DFT results

Calculations on Tb2Sn2O7 (Fd-3m) with a search for hops corrected in HSE06 (with a learned potential, which alone relaxed some or all structures) yield a HSE06 migration barrier of interstitial Cu along the lowest-energy path of 1.712 eV.
Calculations on trigonal Ca₃N₂ (P3̄m1, No. 164) with r2SCAN yield a net magnetization of 0.00 μB per atom.
Calculations on chalcopyrite ZnSiAs₂ with r²SCAN+rVV10 yield an elongation of the Wulff shape of 1.02, a Wulff shape flatness of 1, a Wulff area fraction of the main facet family of 44 %, an area-averaged γ of the equilibrium crystal shape (ECS) of 0.96 J/m2, an energy of formation for a particle 5 nanometres in size of -0.105 eV/atom and a sphericity of the equilibrium crystal shape of 0.942.
Calculations on a V_Zn× center in orthorhombic UPtZn (Pnma, No. 62) (Zn-rich) with r2SCAN yield a defect formation energy of 1.49 eV.
With r²SCAN+rVV10, we obtain for monoclinic Mg₂HgZn₂Se₅ (C2, No. 5) (elements: metals) an E_form of the lowest-energy stoichiometric antisite pair of 0.01 eV.
With the study of a defect (r²SCAN, against HSE06's band edges, with one trapped carrier's self-interaction removed), we obtain for a Mg_Si center in alpha-Si₃N₄ an energy of formation of the defect with the Fermi energy at the gap centre, in the growth limit that favours it of 1.94 eV.
Calculations on Ba vacancy in BaGe2O5 (Cmce) with r²SCAN, against HSE06's band edges yield a depth of the defect's deepest level from the nearer band edge of 1.44 eV.
Calculations on hexagonal Ti₃AlC₂ (P6₃/mmc, No. 194) with r2SCAN yield a modulus of rigidity (G) of 138 GPa and an E of 326 GPa. When it is measured, the shear modulus is 124 GPa and the Young's modulus is 260 GPa (polycrystal, nanoindentation).
With HSE06, we obtain for orthorhombic Mg₂GeS₄ (Pnma, No. 62) a calculated energy band gap of 3.47 eV.
With r2SCAN, we obtain for a (112̄0)-oriented surface of hexagonal TmPt₃Ga₂ (P6₃/mmc, No. 194) a WF of 4.52 eV.
With r²SCAN+rVV10, we obtain for a (100)-oriented surface of rock-salt HfC (Fm3̄m, No. 225) a WF of 4.23 eV. Experimentally, it has a work function of 3.26 eV (single crystal, (100) face, cold field emission tip, from FN slope and energy distribution, field emission FN plot).
With r²SCAN, against HSE06's band edges, we obtain for In on Sr's site in Sr2HfO4 (P42/ncm) a donor CTL below the CB minimum of 2.15 eV, an acceptor ionization energy of 3.27 eV, a depth of the defect's deepest level from the nearer band edge of 2.15 eV, a defect-related photoluminescence (PL) peak energy of 1.73 eV and a defect capture barrier E_b (classical) of 0.50 eV.
With r2SCAN, we obtain for a (010)-oriented surface of fergusonite LaNbO₄ (C2/c, No. 15) a semilocal EA of 2.86 eV and an IE (semilocal DFT) of 7.15 eV.
Calculations on hexagonal Zr₅In₃Si (P6₃/mcm, No. 193) with r²SCAN+rVV10 yield a B_0 of 108 GPa.
Calculations on cristobalite-type BAsO₄ (I4̄, No. 82) with r2SCAN yield a modulus of rigidity (G) of 47 GPa and an E of 111 GPa.
With r²SCAN+D4, we obtain for CdI2-type ZrTe₂ a modulus of rigidity (G) of 18 GPa and an E of 43 GPa.